DFT results

Within rMS-RPBEl, LaNi2C4 in I41/amd (on the lattice of LaNi2O4) is found to have a mean density of states in a window of roughly ±0.4 eV centred on E$_F$ of 0.216 states/eV per atom.
YSi2 in P6/mmm (+3.38% shear strain between [1-100] and [11-20]) was studied in LDA (remark: doubtful: the k-mesh, or the interpolation on it, may be too coarse), where its energy relative to the unstrained structure equals -1.987 meV atom⁻¹ and its shear stress σ$_s$ equals -0.494 GPa.
aluminum bismuth molybdenum nitride (AlBi3Mo4N12) in C2 was studied in B3PW91, where its calculated direct band gap equals 2.182 eV.
Pb2SnS3 in Immm (started as Imm2) was studied in PBEsol, where its Debye characteristic temperature from elastic data equals 246.9 K.
Ca$_2$WTiO$_6$ in C2/m was studied in PBEsol, where its average volume per atom equals 11.5 Å³/atom.
Dy2CuGa in P4/mmm was studied in PBEsol (remark: not the ground state), where its lattice constant a equals 3.452 Å, its lattice constant c equals 7.056 Å, its density equals 9.052 g/cm³, its mean nearest-neighbour (NN) spacing equals 2.992 Å, its smallest first-neighbour distance of copper equals 2.972 Å and its maximum first-shell bond length around copper equals 2.972 Å.
Within HSE06, RuBiO$_3$ in Pm-3m is found to have a calculated bandgap energy of 0.00 eV.
Within r2SCAN, Sc$_2$O in P6$_3$mc is found to have a formation energy from the elements of -2.10 eV atom⁻¹.
Within r2SCAN+D3(BJ), Mo$_3$PtS$_7$Te in Pm is found to have an average volume per atom of 19.8 Å³/atom.
Within PBEsol, MnNi$_2$In$_3$ in P4/mmm is found to have a magnetic moment of 0.00 μB per atom.
Within MACE-MPA-0 (machine-learned potential), Nb$_2$Ta$_5$ in I4/mmm is found to have a K$_0$ of 188 GPa.
Within r2SCAN, Ba2Pd3P3 in Immm is found to have a formation energy from the elements of -0.95 eV atom⁻¹.
CaNiO$_3$ in P6$_3$mc was studied in r2SCAN (remark: doubtful), where its m$_h$* (harmonic average over directions) equals 1.610 mₑ.
CsCrSe$_2$ in R-3m was studied in OFR2, where its m$_h$* (harmonic average over directions) equals 1.419 mₑ and its largest local spin magnetic moment μ$_{spin}$ equals 3.080 Bohr magnetons.
Ga$_7$AlS$_8$ in P3m1 was studied in DD-RSH-CAM, where its calculated direct band gap equals 3.204 eV.
CuAgSb$_2$O$_4$ in P1 was studied in GW (G0W0 from PBEsol), where its calculated direct band gap equals 2.180 eV.
Within PBEsol, Ag2MgGeS2Se2 in Fmm2 (remark: without LO-TO splitting) is found to have a maximum zone-center phonon frequency (no LO-TO splitting) of 341 cm^-1.
Within r2SCAN, Ba$_2$PbSn$_2$O$_7$ in I4/mmm (at 10 GPa) is found to have a lattice constant a of 4.039 Å, a lattice constant c of 20.99 Å, a density of 8.062 g/cm³ and a mean nearest-neighbour (NN) spacing of 2.175 Å.
Within PET-OMat-S+D3(BJ) (machine-learned potential), HgCd$_4$S$_5$ in I-4 (remark: without LO-TO splitting) is found to have a maximum zone-center phonon frequency (no LO-TO splitting) of 290 cm^-1.
Ga$_2$STe$_2$ in Imm2 (+0.75% biaxial strain parallel to (100)) was studied in optB88-vdW, where its m$_h$* (harmonic average over directions) equals 0.435 mₑ.
Within SevenNet-l3i5 (machine-learned potential), C40 chromium disilicide is found to have an average volume per atom of 11.9 Å³/atom. As measured, CrSi2 (P6222) has a volume of 12.02 Å³/atom (diffraction).
Within PET-OMat-S+D3(BJ) (machine-learned potential), disilicon hexaiodide in R-3 is found to have an average volume per atom of 40.6 Å³/atom. As measured, SiI3 (R-3) has a volume of 40.90 Å³/atom (173 K, diffraction).
NaCoRhF$_6$ in P312 was studied in PBEsol+DMFT, where its calculated bandgap energy equals 3.17 eV.
Pt8GaGe2 in Immm was studied in HSE06, where its mean density of states in a window of roughly ±0.4 eV centred on E$_F$ equals 0.310 states/eV per atom.
Within Stillinger-Weber (force field), Zn$_4$HgS$_4$Te in Cm is found to have a Voigt–Reuss–Hill shear modulus of 27.84 GPa, a Young's modulus (Voigt–Reuss–Hill average) of 75.22 GPa, a Voigt-Reuss-Hill Poisson ratio ν$_{VRH}$ of 0.351, a longitudinal sound velocity v$_l$ (polycrystalline) of 4.771 km/s, a polycrystalline transverse sound velocity of 2.287 km/s and a Debye characteristic temperature from elastic data of 271.6 K.
Within PBEsol, dicesium plutonyl tetrachloride in C2/m is found to have a largest local spin magnetic moment μ$_{spin}$ of 2.282 Bohr magnetons.
Sn2GeC in P-6m2 was studied in PET-OMAD-S (machine-learned potential), where its lowest zone-center optical phonon frequency (negative if imaginary) equals 18.21 cm^-1.
Within PBEsol, CaPd$_4$O$_8$ in R-3m (+3% biaxial strain parallel to (0001)) is found to have an average volume per atom of 14.2 Å³/atom.
Within TASK, BaYAgTe$_3$ in Cmcm is found to have a calculated direct band gap of 1.911 eV.
calcium iron molybdenum oxide (Ca2FeMoO6) in P4/mmm was studied in vdW-DF, where its magnetic moment equals 0.33 μB per atom. Experimentally, Ca2FeMoO6 (monoclinic double perovskite, P21/c) has a saturation moment per atom of 0.37 μB (ceramic, SQUID magnetometry).
Within r2SCAN, Ba$_2$IrCuAl$_4$ in Amm2 (-1.2% biaxial strain parallel to (100)) is found to have a maximum first-shell bond length around iridium of 2.553 Å and an ε$_⊥$ (normal to the (100) plane) of 0.765 %.
SrMoPO$_2$ in P4/mmm (at 8 GPa) was studied in r2SCAN, where its lattice constant a equals 3.979 Å, its lattice constant c equals 4.711 Å, its density equals 5.491 g/cm³, its mean nearest-neighbour (NN) spacing equals 2.227 Å, its smallest first-neighbour distance of strontium equals 2.813 Å and its maximum first-shell bond length around strontium equals 3.083 Å.